First-principles data

With hybrid DFT (HSE06), we obtain for trigonal CaMn₂P₂ (P3̄m1, #164) a net spin moment of 2.00 μB per atom.
Calculations on tetragonal ScTiGe (P4/nmm, #129) with PET-OMat-S (machine-learned potential) yield a mean atomic volume of 18.7 Å³/atom.
With r2SCAN+D3(BJ), we obtain for trigonal Ga₄Te₃Se (P3m1, #156) a cell length a of 3.998 angstrom, a unit-cell edge length c of 16.74 angstrom, a mass density of 5.306 g/cc, a ⟨dNN⟩ of 2.521 angstrom, a shortest Te–X distance (X in the first shell) of 2.641 angstrom and a longest Te–neighbour distance in the first coordination sphere of 2.644 angstrom.
With PBEsol+D3(BJ), we obtain for trigonal InAu₂ZnAl (P3m1, #156) a mean atomic volume of 18.3 Å³/atom.
With HISS, we obtain for cubic perovskite SrFeO3 (Pm-3m) a net spin moment of 0.80 μB per atom. As measured, it has a saturation moment per atom of 0.7 μB (in a saturating field, 4 K, pulsed-field magnetization along [111]).
With DFT (LDA), we obtain for Na2AgAuF8 (Fmmm) a mean atomic volume of 12.4 Å³/atom.
With hybrid DFT (HSE06), we obtain for tetragonal Sn₃PbS₈ (P422, #89) a density of states within about 0.4 eV of the Fermi energy of 0.025 states/eV per atom.
Calculations on 3R-niobium disulfide (+2.25% shear deformation between [112̄0] and [11̄00]) with r2SCAN+D3(BJ) yield a min. optical phonon freq. at Γ (imag. as negative) of 217.9 cm-1.
Calculations on ZrNbV4 (F-43m) with DFT-PBEsol yield a min. optical phonon freq. at Γ (imag. as negative) of 172.2 cm-1.
Calculations on MgAg4P2 (P42/mnm) with DFT (r2SCAN) (remark: without LO-TO splitting) yield an ω_max(Γ) of 391 cm-1.
Calculations on trigonal In₂PAs (P3m1, #156) ((0001) plane strained biaxially by +2.4%) with DFT-PBEsol yield an energy difference ΔE with respect to the unstrained lattice of 11.67 meV per atom and a direction-averaged in-plane stress σip (positive for tension) of 2.799 GPa.
Calculations on cubic RhSi₂ (Fm3̄m, #225) with MS-B86bl yield a density of states within about 0.4 eV of the Fermi energy of 0.323 states/eV per atom.
Calculations on hexagonal Ti₂AlN (P6₃/mmc, #194) (+2% axial strain in the [11̄00] direction) with DFT-PBEsol yield a density of states within about 0.2 eV of the Fermi energy of 0.470 states/eV per atom, an energy difference ΔE with respect to the unstrained lattice of 4.491 meV per atom and a tension-positive uniaxial stress of 5.587 GPa.
With DFT-PBEsol, we obtain for orthorhombic Mo₆B₃C (Amm2, #38) (ε_biax = -1.5% in the (001) plane, all other strains zero) a density of states within about 0.2 eV of the Fermi energy of 0.476 states/eV per atom, an energy difference ΔE with respect to the unstrained lattice of 11.97 meV per atom and a direction-averaged in-plane stress σip (positive for tension) of -12.03 GPa.
With DFT (r2SCAN), we obtain for Zr2S (P63/mmc) (+1.5% uniaxial strain along [0001], other dimensions held) a density of states within about 0.2 eV of the Fermi energy of 0.422 states/eV per atom, an energy difference ΔE with respect to the unstrained lattice of 3.833 meV per atom and a tension-positive uniaxial stress of 3.852 GPa.
With PET-OMat-S (machine-learned potential), we obtain for tetragonal TaPt₂Al (P4/mmm, #123) a polycrystalline shear modulus in the Voigt-Reuss-Hill approximation of 78.81 GPa, a Young's modulus E in the Hill approximation of 210.2 GPa, an elastic modulus C11 of 309.5 GPa, an elastic modulus C12 of 142.7 GPa, an elastic modulus C13 of 179.8 GPa and an elastic modulus C33 of 273.6 GPa.
Calculations on tetragonal Ba₂Ca₄P₂SbAs (I4mm, #107) with SCAN yield a hole effective mass (harmonic mean over directions) of 1.787 mₑ and a BaCa₂PSb–BaCa₂PAs mixing energy (P4mm endmembers as reference) of 1.399 meV per atom.
Calculations on Pd2Si (P4/nmm) with MACE-MPA-0 (machine-learned potential) yield a polycrystalline shear modulus in the Voigt-Reuss-Hill approximation of 33.29 GPa, a Young's modulus E in the Hill approximation of 93.60 GPa, an energy per atom referenced to the P6̄2m structure of 73.07 meV per atom, a VRH Poisson's ratio of 0.406, an aggregate compressional wave velocity VP of 4.851 km s⁻¹ and an isotropic aggregate VS of 1.929 km s⁻¹.
Calculations on orthorhombic Al₃As₂N (Cmc2₁, #36) with DFT-PBEsol yield an E_form of -0.66 eV per atom.
With DFT (r2SCAN), we obtain for tetragonal Ba₂NiAgN (P4/mmm, #123) an E_form of -0.42 eV per atom.
Calculations on trigonal ScInN₂ (P3m1, #156) (-4.5% axial strain in the [11̄00] direction) with hybrid DFT (HSE06) yield a computed bandgap of 2.28 eV.
With DFT (r2SCAN), we obtain for monoclinic K₂ThCu₂S₄ (C2/m, #12) ((100) plane strained biaxially by +0.5%) an energy difference ΔE with respect to the unstrained lattice of 0.306 meV per atom and a direction-averaged in-plane stress σip (positive for tension) of 0.417 GPa.
With MACE-MPA-0 (machine-learned potential), we obtain for Ti2NiAu (P4mm) (-1.2% biaxial strain in the (100) plane) a mean atomic volume of 15.1 Å³/atom.
Calculations on Hf2TiZr6Ag3 (Cmmm) with r2SCAN+SOC yield a density of states within about 0.4 eV of the Fermi energy of 0.829 states/eV per atom.
Calculations on YIrCoO6 (P312) with DFT-PBEsol (remark: not the ground state; without LO-TO splitting) yield an ω_max(Γ) of 703 cm-1.
Calculations on rhombohedral NaAg₂GaCl₆ (R3, #146) (with the lattice vectors of NaAg₂InCl₆) with RS-DDH yield a computed Eg (direct) of 4.526 eV.
Calculations on orthorhombic BaPb₂O₃ (Immm, #71) with hybrid DFT (HSE06) (remark: without LO-TO splitting) yield an ω_max(Γ) of 309 cm-1.
With SOGGA11, we obtain for monoclinic VW (P2₁/m, #11) a mean atomic volume of 15.1 Å³/atom.
With DFT (r2SCAN), we obtain for HfAu2 (P6/mmm) (on the lattice of HfCu2) a min. optical phonon freq. at Γ (imag. as negative) of -36.30 cm-1.
Calculations on monoclinic LuYTa₂O₈ (P2, #3) with DFT (r2SCAN) (remark: without LO-TO splitting) yield an ω_max(Γ) of 818 cm-1.
With DFT (r2SCAN), we obtain for orthorhombic SnGe₃Si₆ (Imm2, #44) a longest Ge–neighbour distance in the first coordination sphere of 2.579 angstrom.
With DFT-PBEsol, we obtain for rhombohedral InGa₄P₃Sb₂ (R3m, #160) (with the lattice vectors of InGa₄As₃Sb₂) a min. optical phonon freq. at Γ (imag. as negative) of 38.30 cm-1.